Calculated properties

Crystal & Symmetry & System & Method & Result & measured \\
\hline
orthorhombic Sc₄SiS₃ & Cmmm, #65 & without spin polarization & r2SCAN & energy of formation -1.80 eV per atom & - \\
monoclinic Y₂MnCrO₆ & P2₁/c, #14 & (211) facet & r2SCAN & surface energy 1.45 J/m² & - \\
tetragonal calcium dihydride (CaH₂) & P4₂/mnm, #136 & without spin polarization & r2SCAN & volume 15.7 Å³ per atom & CaH2 (Pnma): volume 12.25 Å³/atom (150 K, diffraction) \\
tetragonal TiCr₂Ni₉ & I4/mmm, #139 & - & r2SCAN & net moment 0.04 μB per atom & - \\
trigonal strontium magnesium tantalate (Sr₃MgTa₂O₉) & P3̄m1, #164 & (101̄0) facet & r2SCAN & surface energy 1.29 J/m² & - \\
Mg2Pt4Si3 & Cmce & - & r2SCAN & energy of formation -0.78 eV per atom & - \\
tetragonal K₃O(NO₂) & I4cm, #108 & - & r2SCAN & density 2.24 g/cm³; energy above competing phases 22 meV/atom; cohesive energy 3.34 eV/atom & - \\
pyrochlore Lu₂Mn₂O₇ & - & - & r2SCAN+U & reduction limit against Li 2.88 V; capacity for Li of the first step of reduction 62 mAh/g & - \\
rhombohedral platinum cobalt oxide (CoPtO₂) & R3̄m, #166 & - & r2SCAN+rVV10 & net moment 0.00 μB per atom & - \\
orthorhombic RaBiO₂Br & Cmcm, #63 & (130) facet & r2SCAN+rVV10 & surface energy 0.48 J/m² & - \\
hexagonal ThCo₂H₆ & P6/mmm, #191 & (112̄2) facet & r2SCAN & surface energy 1.03 J/m² & - \\
cubic TiMnFe₄ & F4̄3m, #216 & - & r2SCAN & density 7.01 g/cm³; energy above competing phases -8 meV/atom; cohesive energy 4.55 eV/atom; states at Fermi level 0.43 per eV per atom & - \\
Y4Ni3Pb4 & R3 & - & r2SCAN & volume 24.3 Å³ per atom & - \\
monoclinic disulphur dinitride (S₂N₂) & P2₁/c, #14 & (011) facet & r2SCAN+rVV10 & ionization potential 6.63 eV & - \\
orthorhombic Ti₃TaN₂ & Cmcm, #63 & - & r2SCAN & calculated band gap 0.00 eV & - \\
NaBaI3 & P21/c & - & r2SCAN+rVV10 & shear modulus 5 GPa; Young's modulus 13 GPa & - \\
Ba2P7I & P21/m & (102) surface & r2SCAN & ionization potential 4.58 eV & - \\
Heusler Fe₂MnAl & - & (110) facet & r2SCAN & surface energy 2.02 J/m² & - \\
Ir2HfIn & I4/mmm & (213) surface & r2SCAN & work function 4.37 eV & - \\
cubic antiperovskite Na₃OI & - & - & r2SCAN & shear modulus 24 GPa; Young's modulus 58 GPa & - \\
BaCaVO(PO4)2 & P21/c & - & r2SCAN+U & density 3.95 g/cm³; energy above competing phases -8 meV/atom & - \\
SeO2 & P42/mbc & - & the RPA on formation and cohesion (on r2SCAN's orbitals) & cohesive energy by the RPA 3.18 eV per atom; formation energy by the RPA -0.75 eV per atom & formation enthalpy -230.1 kJ/mol, or -0.7949 eV/atom (298 K) \\
orthorhombic lanthanum chromium oxide (LaCrO₃) & Pnma, #62 & - & r2SCAN & bulk modulus 186 GPa & bulk modulus 188 GPa (high-pressure neutron powder diffraction at room temperature) \\
triclinic InSiS₃ & P1, #1 & (100) facet & r2SCAN & surface energy 0.35 J/m² & - \\